First-principles data

According to r²SCAN, La3Ir4Al7 [C2/m] has a K_0 of 111 GPa. According to r²SCAN, tetragonal Au3LaSc2 [P4/mmm, no. 123] has a K_0 of 98 GPa. According to r²SCAN, hexagonal B2LaRh3 [P6/mmm, no. 191] has a K_0 of 210 GPa. At the r²SCAN level, orthorhombic MnPt6Zn5 [Cmmm, no. 65] shows a K_0 of 193 GPa. According to r²SCAN+U, triclinic MnO8P2V [P1, no. 1] has a K_0 of 137 GPa. At the r²SCAN+rVV10 level, chalcostibite copper antimony disulfide shows a K_0 of 56 GPa. As measured, CuSbS2 (Pnma) has a bulk modulus of 49 GPa (single crystal, synchrotron single-crystal XRD in neon). At the r²SCAN+U level, tetragonal BaCrO5Sr2 [I4/mcm, no. 140] shows a K_0 of 87 GPa. According to r²SCAN, tetragonal NiRh6Ru [P4/mmm, no. 123] has a K_0 of 274 GPa. At the r²SCAN level, tetragonal Ga4La2MgRh3 [P-4m2, no. 115] shows a K_0 of 101 GPa. At the r²SCAN+U level, VW4O12 [Fmmm] shows a K_0 of 171 GPa. At the r²SCAN level, monoclinic barium dichromate [C2/c, no. 15] shows a K_0 of 29 GPa. According to r²SCAN, tetragonal Pd2PtZn5 [I4/mmm, no. 139] has a K_0 of 151 GPa. According to r²SCAN, monoclinic In3Pt2Sr3 [C2/m, no. 12] has a K_0 of 43 GPa. At the r²SCAN level, tetragonal Ga2Pd5Y [I4/mmm, no. 139] shows a K_0 of 146 GPa. According to r²SCAN, tetragonal GeTiV [I4/mmm, no. 139] has a K_0 of 144 GPa. According to r²SCAN+rVV10, tetragonal ClF4NO [I4cm, no. 108] has a K_0 of 26 GPa. According to r²SCAN, tetragonal Ir2ScTi [P4/mmm, no. 123] has a K_0 of 200 GPa. According to r²SCAN, LaYRhGe [Amm2] has a K_0 of 78 GPa. At the r²SCAN level, LaTaGe3 [P63/mmc] shows a K_0 of 112 GPa. At the r²SCAN+U level, SnVO4 [I41md] shows a K_0 of 218 GPa. According to r²SCAN+rVV10, hexagonal CuNiSr2 [P63/mmc, no. 194] has a K_0 of 28 GPa. According to r²SCAN, orthorhombic NiRh6V5 [Immm, no. 71] has a K_0 of 240 GPa. According to r²SCAN, Ca5Si3F [I4/mcm] has a K_0 of 49 GPa. According to r²SCAN+U, monoclinic cerium(III) vanadium(III) oxide [P21/c, no. 14] has a K_0 of 181 GPa.